Simulation summary

Q: What does DFT (PBEsol) give for chromium gallium oxide (CrGaO3) (R32) (+1.5% biaxial strain in the (0001) plane)?
A: The largest spin moment on one atom is 2.649 μB, the energy relative to the unstrained cell is 4.892 meV/atom and the mean in-plane stress, positive in tension is 5.664 GPa.

Task: estimate the PBE+U result for sodium calcium cobalt fluoride (Na2CaCo2F8) (R-3m).
Answer: largest spin moment on one atom 2.750 μB

Task: estimate the r2SCAN meta-GGA result for Li4MnB2O6 (Pnnm).
Answer: largest spin moment on one atom 4.590 μB

Q: What does DFT (PBE) give for vanadium tin sulfide (VSnS4) (P-3m1)?
A: The largest spin moment on one atom is 1.107 μB.

Task: estimate the vdW-DF-cx result for manganese chromium oxide (Mn2CrO4) (C2/c).
Answer: largest spin moment on one atom 4.258 μB

Q: What does DFT (PBE) give for manganese(II) selenide (MnSe) (I-4m2) (-2% biaxial strain in the (110) plane)?
A: The largest spin moment on one atom is 4.000 μB, the energy relative to the unstrained cell is 2.570 meV/atom and the mean in-plane stress, positive in tension is -0.803 GPa.

Q: What does vdW-DF-C09 give for Fe5Co4Pd intermetallic (P4/mmm) (-1% biaxial strain in the (001) plane)?
A: The largest spin moment on one atom is 2.904 μB.

Task: estimate the rev-vdW-DF2+U result for manganese zirconium oxide (MnZrO3) (R-3).
Answer: largest spin moment on one atom 4.630 μB

Q: What does DFT (PBE) give for Li4NiZnSi2 (P-3m1)?
A: The largest spin moment on one atom is 0.000 μB.

Task: estimate the r2SCAN meta-GGA result for copper indium tin oxide (CuIn2SnO6) (P-6m2) (at 20 GPa).
Answer: largest spin moment on one atom 0.719 μB

Measurements on Sr2Mn2O5 (Pbam) find an ordered moment of 3.44 μB (for Mn, 20 K, neutron powder diffraction).
Q: What does DFT-LDA give for strontium manganese oxide (Sr2Mn2O5) (Pbam) (remark: not the ground state)?
A: The largest spin moment on one atom is 3.431 μB.

Task: estimate the PBE+U result for GdFe2SiC (Cmcm).
Answer: largest spin moment on one atom 6.890 μB

Q: What does DFT (PBEsol) give for SmCo2Al3 intermetallic (P6/mmm) (+0.5% biaxial strain in the (0001) plane)?
A: The largest spin moment on one atom is 5.387 μB and the mean in-plane stress, positive in tension is 0.714 GPa.

Q: What does DFT-LDA give for InVP2Cl2 (Pm)?
A: The largest spin moment on one atom is 2.095 μB.

Q: What does DFT (PBE) give for SiMoTa2O8 (P-4m2)?
A: The largest spin moment on one atom is 1.840 μB.

Experimentally, unstrained RbVBr3 (hexagonal, P63/mmc) has an ordered moment of 1.5 μB (for V, extrapolated to 0 K).
Task: estimate the DFT (PBE) result for rubidium vanadium bromide (RbVBr3) (P6_3/mmc) (on the lattice of RbVCl3).
Answer: largest spin moment on one atom 2.584 μB

Task: estimate the DFT (PBE) result for cesium lithium cobalt fluoride (CsLiCoF4) (P4/mmm) (at 1.5 GPa).
Answer: largest spin moment on one atom 2.424 μB

Task: estimate the HSE06 hybrid DFT result for BiTiAl2O6 (R3).
Answer: largest spin moment on one atom 0.710 μB

Task: estimate the r2SCAN meta-GGA result for strontium nickel tin oxide (Sr2NiSn2O7) (P-42_1m).
Answer: largest spin moment on one atom 1.640 μB

Task: estimate the PBE+U result for strontium scandium vanadium oxide (Sr3ScVO6) (C2/c).
Answer: largest spin moment on one atom 1.810 μB

Task: estimate the PBEsol0 result for chromium dibromide (CrBr2) (C2/m) (remark: not the ground state).
Answer: largest spin moment on one atom 3.808 μB

Q: What does r2SCAN meta-GGA give for rubidium tin vanadium oxide (RbSn3VO9) (P-6c2)?
A: The largest spin moment on one atom is 0.000 μB.

Task: estimate the DFT (PBE) result for cobalt hafnium tungsten oxide (Co2HfWO8) (Amm2) (remark: not the ground state).
Answer: largest spin moment on one atom 2.660 μB

Task: estimate the HSE06 hybrid DFT result for a sheet of NiClI (+2.4% biaxial strain in its plane) (remark: doubtful).
Answer: largest spin moment on one atom 1.544 μB

Task: estimate the DFT (PBE) result for spinel zinc thiochromite (Fd-3m) (-2.4% biaxial strain in the (001) plane, other dimensions held).
Answer: largest spin moment on one atom 2.686 μB, energy relative to the unstrained cell 14.77 meV/atom and mean in-plane stress, positive in tension -5.313 GPa

Task: estimate the r2SCAN meta-GGA result for Ag2CrI6O18 (R-3).
Answer: largest spin moment on one atom 2.110 μB

Experimentally, LaTiO3 (Pnma) has an ordered moment of 0.57 μB (for Ti, at a low temperature, by neutron diffraction, on a powder).
Task: estimate the DFT (PBE) result for lanthanum titanium trioxide (LaTiO3) (P3m1) (on the lattice of LaLuO3) (remark: doubtful).
Answer: largest spin moment on one atom 0.868 μB

Q: What does DFT (PBE) give for TiVO4 (I-4m2) (started as Pmn21)?
A: The largest spin moment on one atom is 1.068 μB.

Task: estimate the DFT (PBEsol) result for Fe2Co3Au3 intermetallic (P-4m2) (on the lattice of Fe2Co3Cu3).
Answer: largest spin moment on one atom 2.668 μB

Task: estimate the r2SCANh result for zinc cadmium copper fluoride (ZnCdCu2F8) (Cccm).
Answer: largest spin moment on one atom 0.807 μB

Q: What does DFT (PBEsol) give for calcium lanthanum ruthenium oxide (Ca2LaRuO6) (R-3)?
A: The largest spin moment on one atom is 1.977 μB.

In experiments on CuCrO2 (R-3m), the ordered moment is 2.8 μB (for Cr, give or take 0.2, the largest moment of an elliptical helix, at 5 K, by neutron diffraction, on a single crystal).
Q: What does PBE0 give for CuCrO2 (R-3m) (remark: not the ground state)?
A: The largest spin moment on one atom is 2.898 μB.